Simulation summary

## MgPtPdAl [F-43m]
SCAN+rVV10 results
mean atomic volume: 14.3 A^3/atom

## Co2ZrP2 [P-3m1, no. 164], under 4.5 GPa pressure
LDA results
mean atomic volume: 13.2 A^3/atom

## ordered ScZrSi1.5Ge0.5As2 [Fmm2, no. 42]
r²SCAN results
mean atomic volume: 18.5 A^3/atom

## SnTe (tin telluride) [P63/mmc, no. 194]
LAK results
mean atomic volume: 35.6 A^3/atom
expt.: SnTe (Fm-3m): volume = 31.11 Å³/atom (diffraction)

## ordered BaZr0.5Ti0.5O3 [Fm-3m, no. 225]
rigid-ion Morse (force field) results
mean atomic volume: 13.7 A^3/atom

## YLiSe2 [P4/mmm, no. 123]
vdW-DF3-opt1 results
mean atomic volume: 22.5 A^3/atom

## ScCu2YO4 [P-3m1]
r²SCAN+D3(BJ)-ATM results
mean atomic volume: 13.9 A^3/atom

## Sc3Y5O4 [C2, no. 5]
r²SCAN+D3(BJ)-ATM results
mean atomic volume: 18.3 A^3/atom

## AlAg2MgBa [Imm2, no. 44]
r²SCAN results
remark: doubtful: it relaxed to a cell whose proportions differ from the given one's by over 8%
mean atomic volume: 25.4 A^3/atom

## Ba2LuBiO6 [Fm-3m]
LDA results
mean atomic volume: 14.9 A^3/atom

## PtIrLa [Imma, no. 74]
MS-PBEl results
mean atomic volume: 19.0 A^3/atom

## Lu4Al3N7 [R3m]
HSE06 results
mean atomic volume: 11.2 A^3/atom

## Nb2Ta2Ti [C2/m, no. 12]
r²SCAN results
mean atomic volume: 17.8 A^3/atom

## NaBTiO4 [I-4, no. 82]
PBEsol results
mean atomic volume: 12.7 A^3/atom

## niobium gallium carbide MAX phase, ε_biax = -1.5% in the (0001) plane
r²SCAN results
mean atomic volume: 14.2 A^3/atom

## AlGaSTeSe [P1, no. 1]
PET-OMat-S (machine-learned potential) results
mean atomic volume: 27.7 A^3/atom

## hcp hafnium, ε_biax = -1% in the (10-10) plane
HSEsol results
mean atomic volume: 21.8 A^3/atom
expt.: unstrained Hf (P63/mmc): volume = 22.35 Å³/atom (diffraction)

## GeC (germanium carbide) [Imm2, no. 44]
LDA results
mean atomic volume: 11.7 A^3/atom

## AuPdCa2 [Immm, no. 71]
OFR2 results
mean atomic volume: 22.0 A^3/atom

## Sn6S3Te2Se [Cm, no. 8]
HSE06 results
mean atomic volume: 28.7 A^3/atom

## ordered Mo0.75W0.25O3 [P1, no. 1], ε_biax = +1.5% in the (001) plane
HSE06 results
mean atomic volume: 13.8 A^3/atom

## ordered Mg0.25Cd0.5Zn0.25Se [R3m, no. 160]
WC results
mean atomic volume: 26.6 A^3/atom

## TaHf3N3 [R3m, no. 160]
r²SCAN+D3(BJ)-ATM results
mean atomic volume: 12.8 A^3/atom

## LiCsGeF6 [P312, no. 149], ε_biax = +1.5% in the (0001) plane
HSE06 results
mean atomic volume: 17.5 A^3/atom